{"formula": "fcc technetium", "observed": "Tc (hcp, P63/mmc): shear modulus = 122 GPa (polycrystal, 298 K), Young's modulus = 322 GPa", "xc": "DFT (LDA)", "density of states within about 0.2 eV of the Fermi energy [states/eV per atom]": 1.068, "average band velocity magnitude at E_F [10⁵ m/s]": 7.082, "G_VRH [GPa]": 157.9, "Young's modulus E in the Hill approximation [GPa]": 411.6, "elastic stiffness coefficient c11 [GPa]": 503.2, "elastic stiffness coefficient c12 [GPa]": 270.6}
{"formula": "AlB2-type vanadium diboride", "xc": "DFT-PBE", "density of states within about 0.2 eV of the Fermi energy [states/eV per atom]": 0.420, "average band velocity magnitude at E_F [10⁵ m/s]": 4.777}
{"formula": "diyttrium carbide (Y2C)", "sg": "R-3m", "case": "-3% biaxial strain in the (0001) plane", "xc": "DFT-PBE", "density of states within about 0.2 eV of the Fermi energy [states/eV per atom]": 0.836, "average band velocity magnitude at E_F [10⁵ m/s]": 2.438, "energy difference ΔE with respect to the unstrained lattice [meV/atom]": 25.67, "avg. in-plane stress (+ = tension) [GPa]": -6.054}
{"formula": "niobium tungsten silicide (NbWSi4)", "sg": "Cmmm", "xc": "LDA (VWN)", "density of states within about 0.2 eV of the Fermi energy [states/eV per atom]": 0.258}
{"formula": "NbHf2C2N", "sg": "I4mm", "case": "on the lattice of Hf2ZrC2N", "xc": "DFT (LDA)", "density of states within about 0.2 eV of the Fermi energy [states/eV per atom]": 0.309}
{"formula": "NbSiAs", "sg": "P4/nmm", "case": "-3.6% biaxial strain in the (001) plane", "xc": "DFT-PBEsol", "density of states within about 0.2 eV of the Fermi energy [states/eV per atom]": 0.188, "direction-averaged Drude plasma frequency [eV]": 2.225, "intraband plasma energy for polarisation parallel to the basal plane [eV]": 2.353, "ħω_p,c [eV]": 1.945, "orientation-averaged ρλ product [10⁻¹⁶ Ω m²]": 45.72, "(ρλ)_ab [10⁻¹⁶ Ω m²]": 39.17}
{"formula": "intermetallic RuIr", "sg": "P-3m1", "xc": "optB88-vdW", "density of states within about 0.2 eV of the Fermi energy [states/eV per atom]": 0.918, "average band velocity magnitude at E_F [10⁵ m/s]": 5.126}
{"formula": "hcp lutetium", "case": "+1% uniaxial strain along [0001]", "xc": "DFT-r2SCAN", "density of states within about 0.2 eV of the Fermi energy [states/eV per atom]": 1.686, "average band velocity magnitude at E_F [10⁵ m/s]": 2.992, "direction-averaged Drude plasma frequency [eV]": 4.052, "intraband plasma energy for polarisation parallel to the basal plane [eV]": 3.331, "ħω_p,c [eV]": 5.202, "orientation-averaged ρλ product [10⁻¹⁶ Ω m²]": 10.06}
{"formula": "B1 zirconium nitride", "observed": "ZrN (Fm-3m): plasma energy = 8.08 eV (film, Drude-Lorentz fit to a published dielectric function)", "xc": "DFT-r2SCAN", "density of states within about 0.2 eV of the Fermi energy [states/eV per atom]": 0.327, "average band velocity magnitude at E_F [10⁵ m/s]": 10.38, "direction-averaged Drude plasma frequency [eV]": 8.887, "orientation-averaged ρλ product [10⁻¹⁶ Ω m²]": 6.724}
{"formula": "FeB-type lanthanum monosilicide", "xc": "DFT-PBEsol", "density of states within about 0.2 eV of the Fermi energy [states/eV per atom]": 0.878, "G_VRH [GPa]": 42.30, "Young's modulus E in the Hill approximation [GPa]": 106.5, "Poisson's ratio from the Hill-averaged bulk and shear moduli": 0.259, "v_L (polycrystal) [km/s]": 4.821, "transverse acoustic velocity v_T in polycrystalline form [km/s]": 2.748}
{"formula": "CrB-type nickel monoboride", "xc": "DFT-r2SCAN", "density of states within about 0.2 eV of the Fermi energy [states/eV per atom]": 0.268, "average band velocity magnitude at E_F [10⁵ m/s]": 4.806, "direction-averaged Drude plasma frequency [eV]": 5.066, "orientation-averaged ρλ product [10⁻¹⁶ Ω m²]": 10.99}
{"formula": "ZrHfCSi", "sg": "P4/mmm", "xc": "DFT-r2SCAN", "density of states within about 0.2 eV of the Fermi energy [states/eV per atom]": 0.150, "average band velocity magnitude at E_F [10⁵ m/s]": 5.044}
{"formula": "A15 SnV3", "sg": "Pm-3n", "xc": "DFT-r2SCAN", "density of states within about 0.2 eV of the Fermi energy [states/eV per atom]": 1.253}
{"formula": "intermetallic W3Ru", "sg": "Pm-3m", "xc": "WC", "density of states within about 0.2 eV of the Fermi energy [states/eV per atom]": 0.956, "average band velocity magnitude at E_F [10⁵ m/s]": 5.936}
{"formula": "dizirconium silicide (Zr2Si)", "sg": "I4/mcm", "xc": "DFT-PBE", "density of states within about 0.2 eV of the Fermi energy [states/eV per atom]": 0.508}
{"formula": "hexagonal tungsten carbide", "case": "-1.2% uniaxial strain along [0001]", "xc": "DFT-PBE", "density of states within about 0.2 eV of the Fermi energy [states/eV per atom]": 0.155, "average band velocity magnitude at E_F [10⁵ m/s]": 5.258, "direction-averaged Drude plasma frequency [eV]": 3.362, "intraband plasma energy for polarisation parallel to the basal plane [eV]": 3.509, "ħω_p,c [eV]": 3.047, "orientation-averaged ρλ product [10⁻¹⁶ Ω m²]": 23.99}
{"formula": "tin silicide (SnSi3)", "sg": "P3m1", "case": "on the lattice of GeSi3", "xc": "SCAN", "remark": "doubtful", "density of states within about 0.2 eV of the Fermi energy [states/eV per atom]": 0.060}
{"formula": "silver copper antimonide (AgCu2Sb)", "sg": "P-6m2", "xc": "DFT-PBEsol", "density of states within about 0.2 eV of the Fermi energy [states/eV per atom]": 0.463, "average band velocity magnitude at E_F [10⁵ m/s]": 8.488, "direction-averaged Drude plasma frequency [eV]": 7.611, "intraband plasma energy for polarisation parallel to the basal plane [eV]": 7.571, "ħω_p,c [eV]": 7.690, "orientation-averaged ρλ product [10⁻¹⁶ Ω m²]": 7.928}
{"formula": "Pt2Ga3", "sg": "P-3m1", "case": "-0.75% biaxial strain in the (0001) plane", "xc": "DFT-PBE", "density of states within about 0.2 eV of the Fermi energy [states/eV per atom]": 0.225}
{"formula": "α-Ti", "sg": "P63/mmc", "observed": "plasma energy = 2.52 eV (Drude fit by eye to infrared optical constants)", "xc": "DFT-PBEsol", "density of states within about 0.2 eV of the Fermi energy [states/eV per atom]": 1.053, "average band velocity magnitude at E_F [10⁵ m/s]": 2.552, "direction-averaged Drude plasma frequency [eV]": 3.937, "intraband plasma energy for polarisation parallel to the basal plane [eV]": 3.892, "ħω_p,c [eV]": 4.027, "orientation-averaged ρλ product [10⁻¹⁶ Ω m²]": 11.36}
{"formula": "delta-AuSn", "sg": "P63/mmc", "xc": "DFT-PBEsol", "density of states within about 0.2 eV of the Fermi energy [states/eV per atom]": 0.326, "average band velocity magnitude at E_F [10⁵ m/s]": 11.49, "direction-averaged Drude plasma frequency [eV]": 7.385, "intraband plasma energy for polarisation parallel to the basal plane [eV]": 7.612, "ħω_p,c [eV]": 6.908, "orientation-averaged ρλ product [10⁻¹⁶ Ω m²]": 10.83}
{"formula": "Hf2ZrC2N", "sg": "P-3m1", "case": "on the lattice of Hf2TaC2N", "xc": "DFT-PBEsol", "density of states within about 0.2 eV of the Fermi energy [states/eV per atom]": 0.163, "direction-averaged Drude plasma frequency [eV]": 5.500, "intraband plasma energy for polarisation parallel to the basal plane [eV]": 5.942, "ħω_p,c [eV]": 4.490, "orientation-averaged ρλ product [10⁻¹⁶ Ω m²]": 14.87, "(ρλ)_ab [10⁻¹⁶ Ω m²]": 12.77}
{"formula": "intermetallic AlCu", "sg": "P63/mmc", "xc": "LDA (VWN)", "density of states within about 0.2 eV of the Fermi energy [states/eV per atom]": 0.256, "average band velocity magnitude at E_F [10⁵ m/s]": 7.653}
{"formula": "W2CSi", "sg": "P-6m2", "xc": "DFT-r2SCAN", "density of states within about 0.2 eV of the Fermi energy [states/eV per atom]": 0.289, "average band velocity magnitude at E_F [10⁵ m/s]": 5.151, "G_VRH [GPa]": 183.1, "Young's modulus E in the Hill approximation [GPa]": 456.0, "elastic stiffness coefficient c11 [GPa]": 466.1, "elastic stiffness coefficient c12 [GPa]": 176.1}
{"formula": "zirconium tungsten germanide (ZrWGe2)", "sg": "P-6m2", "xc": "DFT-PBE", "density of states within about 0.2 eV of the Fermi energy [states/eV per atom]": 0.888, "average band velocity magnitude at E_F [10⁵ m/s]": 3.719}
{"formula": "scandium gold germanide (ScAuGe)", "sg": "P63mc", "case": "-3% biaxial strain in the (0001) plane", "xc": "DFT-PBEsol", "remark": "doubtful", "density of states within about 0.2 eV of the Fermi energy [states/eV per atom]": 0.187}
{"formula": "titanium niobium nitride (TiNbN2)", "sg": "P-3m1", "xc": "DFT-PBE", "density of states within about 0.2 eV of the Fermi energy [states/eV per atom]": 0.375}
{"formula": "alpha-chromium", "observed": "shear modulus = 115 GPa (handbook value), Young's modulus = 290 GPa (bcc, 293 K), C11 = 339.8 GPa (bcc, 298 K), C12 = 67.8 GPa (single crystal, 300 K)", "xc": "DFT-PBEsol", "density of states within about 0.2 eV of the Fermi energy [states/eV per atom]": 0.688, "average band velocity magnitude at E_F [10⁵ m/s]": 5.404, "G_VRH [GPa]": 133.2, "Young's modulus E in the Hill approximation [GPa]": 345.6, "elastic stiffness coefficient c11 [GPa]": 540.5, "elastic stiffness coefficient c12 [GPa]": 156.9}
{"formula": "AuCu3-type In3Sc", "sg": "Pm-3m", "xc": "WC", "density of states within about 0.2 eV of the Fermi energy [states/eV per atom]": 0.477}
{"formula": "lanthanum rhodium germanide (LaRh2Ge2)", "sg": "I4/mmm", "xc": "DFT-PBE", "density of states within about 0.2 eV of the Fermi energy [states/eV per atom]": 0.575}
{"formula": "intermetallic TiPd2Sn", "sg": "Fm-3m", "case": "on the lattice of TiNi2Sn", "xc": "DFT-PBEsol", "density of states within about 0.2 eV of the Fermi energy [states/eV per atom]": 0.581, "average band velocity magnitude at E_F [10⁵ m/s]": 3.538}
{"formula": "CsCl-type AgY", "observed": "C11 = 102.4 GPa (300 K, experiment quoted from Morris et al. 2004), C12 = 54 GPa (300 K, experiment quoted from Morris et al. 2004)", "xc": "DFT (LDA)", "density of states within about 0.2 eV of the Fermi energy [states/eV per atom]": 0.671, "average band velocity magnitude at E_F [10⁵ m/s]": 5.365, "G_VRH [GPa]": 33.26, "Young's modulus E in the Hill approximation [GPa]": 87.95, "elastic stiffness coefficient c11 [GPa]": 115.6, "elastic stiffness coefficient c12 [GPa]": 65.70}